Simulation summary

r2SCAN meta-GGA gives tungsten hemiboride (I4/mcm, tetragonal) a bulk modulus of 348 GPa.

r2SCAN+rVV10 gives the (001) CuPt2Ti surface (I4/mmm, tetragonal) a surface energy of 2.80 J/m².

r2SCAN meta-GGA predicts that F36RhY11 (P1, triclinic) has a net moment of 0.00 μB per atom.

r2SCAN meta-GGA gives Mg2FeIr5B2 (P4/mbm) a shear modulus of 122 GPa and a Young's modulus of 313 GPa.

r2SCAN+rVV10 predicts that CuO4Ru (Cmmm, orthorhombic) has a largest atomic moment of 0.65 μB, a magnetisation of 0.00 T, a size of the spin polarisation at Fermi level of 0.00 % and a lead of parallel spins over the best other order of -34 meV per magnetic atom.

r2SCAN meta-GGA gives Al2GeMgN4 (I-42m, tetragonal) an energy of formation of -1.15 eV per atom.

r2SCAN meta-GGA predicts that the neutral O vacancy (V_O) in praseodymium scandium oxide (Pnma, orthorhombic) (μ_O at the O-rich limit) has a defect formation energy of 6.82 eV.

r2SCAN+rVV10 predicts that Li2InBi (Fm-3m) has a bulk modulus of 35 GPa.

a fit to the RPA's screening (on r2SCAN's bands) predicts that O5Y2Zr (Pnma, orthorhombic) has an inverse range of the screening of 1.48 Å⁻¹.

r2SCAN meta-GGA gives the (310) beta-elemental tantalum surface (P4_2/mnm, tetragonal) a surface energy of 2.79 J/m². As measured, Ta (bcc, Im-3m) has a mean surface energy of 2.8 J/m².

r2SCAN with the RPA's correction predicts that TeZr7 (Fm-3m, cubic) has a mean energy of a set of vacancies with the RPA's correction of 2.13 eV.

r2SCAN+rVV10 predicts that the (331) caesium silver antimony chloride double perovskite surface (remark: perhaps lowered by a distortion) has a surface energy of 0.31 J/m².

r2SCAN meta-GGA predicts that Cu2SeSnTe3Zn (P1, triclinic) has a shear modulus of 25 GPa and a Young's modulus of 65 GPa.

r2SCAN+rVV10 predicts that the (105) surface of BiIn2Te3 (Immm) has a work function of 4.36 eV.

r2SCAN meta-GGA gives the (110) Ga2GeTe surface (I-42d, tetragonal) an ionization potential of 4.81 eV.

r2SCAN meta-GGA gives magnesium thioaluminate (Imma, orthorhombic) an energy of formation of -1.36 eV per atom.

r2SCAN, against HSE06's band edges predicts that Pd replacing In (Pd_In) in In6MoO12 (R-3, rhombohedral) has a defect's acceptor level, above the valence-band top of 2.66 eV.

r2SCAN+rVV10 gives Gd2Os (I4/mmm, tetragonal) a density of 10.92 g/cm³, an energy above competing phases of 45 meV/atom, a cohesive energy of 5.86 eV/atom and a states at Fermi level of 0.43 per eV per atom.

r2SCAN+rVV10 predicts that α-zinc metaphosphate (C2/c, monoclinic) has a volume of 11.2 Å³ per atom. Measurements on it find a volume of 11.31 Å³/atom (diffraction).

r2SCAN+rVV10 gives the (101) AsScTe surface (Pnma, orthorhombic) an ionization potential of 4.44 eV.

r2SCAN meta-GGA gives inverse trirutile Cr2O6W (P4_2/mnm, tetragonal) a volume of 10.3 Å³ per atom. In the lab, it shows a volume of 10.35 Å³/atom (diffraction).

r2SCAN meta-GGA gives C4SiTi6 (P6_3/mmc, hexagonal) an energy of formation of -0.89 eV per atom.

HSE06 hybrid DFT gives Ag3SbTe3 (R-3, rhombohedral) a complexity factor of the holes in HSE06 of 6.6, a hole mass in HSE06, in the lightest direction of 0.44 mₑ, a hole mass in HSE06, in the heaviest direction of 0.45 mₑ, a least vertical distance from the holes' band to the next, near its edge, in HSE06 of 0.25 eV, an assured complexity factor of the holes in HSE06 of 6.6 and an assured density-of-states mass of the holes in HSE06 of 1.57 mₑ.

r2SCAN meta-GGA predicts that the (001) Al4Ca3O10Zn surface (Pca2_1, orthorhombic) has a surface energy of 1.44 J/m².

HSE06 hybrid DFT gives As4Ga2Sr3 (C2/c, monoclinic) an energy of formation of -0.99 eV per atom.

HSE06 hybrid DFT predicts that MgGa2SnN4 (Pmn21) has a calculated band gap of 2.56 eV.

r2SCAN meta-GGA predicts that the neutral Pd vacancy (V_Pd) in Ga3PdZr2 (Cm, monoclinic) has a change of the net moment by a vacancy of 0.00 μB.

r2SCAN meta-GGA gives the (010) La4Pt3Te surface (Cmcm, orthorhombic) a work function of 3.41 eV.

r2SCAN+rVV10 gives AlCdSSb (Cc, monoclinic) a bulk modulus of 57 GPa.

r2SCAN meta-GGA predicts that the (11-1) Ba2O3Zn surface (C2/c, monoclinic) has a surface energy of 0.73 J/m².

r2SCAN meta-GGA predicts that Mo8Ta (I4/mmm, tetragonal) has a net moment of 0.00 μB per atom.

r2SCAN meta-GGA gives D023 Pd3Tl a density of 13.12 g/cm³, an energy above competing phases of -30 meV/atom, a cohesive energy of 3.83 eV/atom and a states at Fermi level of 0.20 per eV per atom.